Computed values

According to BEEF-vdW, intermetallic RhAl (Cmme, no. 67) has a volume of 14 Å3/atom.
At the HSE06+BSE level, CuAu-ordered GaAlN2 (P-4m2) (at 6 GPa) shows a refractive index at 589 nm including excitonic effects of 2.319.
At the PBEsol level, intermetallic Zr4AgAl3 (I4/mmm, no. 139) shows a B0 of 112 GPa.
According to PET-MAD-S 1.6 (machine-learned potential), intermetallic RhPt4Al5 (P4/m, no. 83) has a heat of formation of -1.0 eV per atom.
According to GFN1-xTB (tight binding), Ga7NP6 (I-4m2, no. 119) (remark: without LO-TO splitting) has a top zone-centre optical mode of 381 cm-1.
At the PBEsol level, ZnInAlS4 (zinc indium aluminum sulfide) (I-4, no. 82) ((100) in-plane biaxial strain of -3%) shows a frequency of the lowest Γ-point optical mode (negative values denote imaginary frequencies) of 89.46 cm-1, an average high-frequency dielectric constant of 5.991 and a directionally averaged long-wavelength refractive index of 2.448.
According to CHGNet 0.3.0 (machine-learned potential), Ga4Zn2InMgBa2 (C222, no. 21) ((001) in-plane biaxial strain of -1%) (remark: without LO-TO splitting) has a top zone-centre optical mode of 169 cm-1.
At the PBEsol level, MgHg2ZnSe4 (R3m) (+1.6% uniaxial strain along [0001]) shows a frequency of the lowest Γ-point optical mode (negative values denote imaginary frequencies) of 20.37 cm-1.
At the rMS-RPBEl level, PtTe5 (platinum telluride) (P2/m, no. 10) shows a density of states within about 0.2 eV of the Fermi energy of 0.273 states/eV per atom.
At the PET-MAD-S 1.6 (machine-learned potential) level, SnSi5C6 (P31m, no. 157) shows a heat of formation of -0.1 eV per atom.
At the PET-OMat-S (machine-learned potential) level, AgLi2AsS4 (I-42m, no. 121) (remark: without LO-TO splitting) shows a top zone-centre optical mode of 378 cm-1.
According to PBEsol, Ti2MoSb (titanium molybdenum antimonide) (P4/mmm, no. 123) has a volume of 17 Å3/atom.
According to PBEsol, AlBAs2 (P-4m2, no. 115) ((001) in-plane biaxial strain of -0.5%) has a frequency of the lowest Γ-point optical mode (negative values denote imaginary frequencies) of 115.5 cm-1, a mean κ_lat (T = 300 K) of 75.93 W/m·K, a phonon thermal conductivity κph in the plane normal to c at 300 K of 80.76 W/m·K, a κL along the c axis at 300 K of 66.28 W/m·K and an average κL at 300 K (isotopically pure) of 76.97 W/m·K.
At the r²SCAN level, CdS (cadmium sulfide) (R3m, no. 160) shows a volume of 25 Å3/atom. As measured, CdS (F-43m) has a volume of 24.81 Å³/atom (diffraction).
At the PBEsol level, intermetallic HfRuRhIn (F-43m, no. 216) shows a direction-averaged ωp of 2.306 eV, a ρ × λ (directional average) of 54.97 10⁻¹⁶ Ω m², a polycrystalline Poisson's ratio ν (Hill average) of 0.288, a longitudinal sound speed in the polycrystalline material of 5.139 km s⁻¹, a transverse sound velocity vt of the polycrystalline aggregate of 2.803 km s⁻¹ and a ΘD (elastic) of 367.4 K.
At the GW (G0W0 from HSE06) level, NaNCO (Cmcm, no. 63) shows a calculated electronic band gap of 8.6 eV.
At the PBEsol level, intermetallic Ca2La2Rh (P4/mmm, no. 123) shows a heat of formation of -0.3 eV per atom.
At the PET-OMat-S (machine-learned potential) level, Ti2BN (Cmcm, no. 63) shows a frequency of the lowest Γ-point optical mode (negative values denote imaginary frequencies) of 180.3 cm-1.
According to PBEsol, BaO2 (I41/amd) has a ρ of 3.946 g cm⁻³, a mean nearest-neighbour distance of 2.334 Å, an a-axis length of 4.519 Å, a lattice constant c of 13.96 Å and a minimum nearest-neighbour distance for Ba of 2.334 Å. As measured, BaO2 (tetragonal, I4/mmm) has a density of 5.43 g/cm³.
At the MACE-MPA-0 (machine-learned potential) level, intermetallic Co4GaAlSn2 (Pmmm, no. 47) (remark: without LO-TO splitting) shows a top zone-centre optical mode of 293 cm-1.
According to LDA, WTi2Ge2Si4 (C222, no. 21) has a volume of 14 Å3/atom.
According to PBEsol+DMFT, intermetallic MgScTi (P4/nmm, no. 129) (with the lattice vectors of MgScZr) has a long-time d-shell moment in the paramagnet (maximum over sites) of 0.367 Bohr magnetons, a largest equal-time local magnetic moment of any d shell of 1.729 Bohr magnetons and a quasiparticle mass renormalisation of 1.186.
According to r²SCAN, NaRhBr6 (sodium rhodium bromide) (R-3, no. 148) has a calculated electronic band gap of 0.0 eV.
According to PET-OMat-S (machine-learned potential), intermetallic CaScRh2 (P4/mmm, no. 123) has a B0 of 88 GPa.
According to LDA, SrEuIr4Ge4 (strontium europium iridium germanide) (Cmmm, no. 65) has a magnetic moment per atom of 0.7 Bohr magnetons per atom.
According to PBEsol, MgScAu2Si2 (magnesium scandium gold silicide) (P-6m2, no. 187) has a heat of formation of -0.7 eV per atom.
According to HSE06, La3Zr2N4 (lanthanum zirconium nitride) (P-3m1, no. 164) (remark: doubtful: it includes the strain energy of another functional's geometry) has a heat of formation of -1.4 eV per atom.
At the HSEsol level, VCuAs (P4/nmm) shows a density of states within about 0.4 eV of the Fermi energy of 0.363 states/eV per atom.
According to HSE06, InMnSn (P4/nmm) has a frequency of the lowest Γ-point optical mode (negative values denote imaginary frequencies) of 54.76 cm-1.
At the MACE-MPA-0 (machine-learned potential) level, In5NP2As2 (R3m, no. 160) ((0001) in-plane biaxial strain of -2.4%) shows a frequency of the lowest Γ-point optical mode (negative values denote imaginary frequencies) of 32.39 cm-1.
At the r²SCAN level, YZrP2 (yttrium zirconium phosphide) (C2/m, no. 12) shows a density of states within about 0.4 eV of the Fermi energy of 0.363 states/eV per atom and a highest zone-center phonon frequency of the computed cell of 347.5 cm-1.
According to HISS+SOC, Pt4Si3Ge (Pm, no. 6) (uniaxial strain ε = -1% along [001]) has a volume of 15 Å3/atom.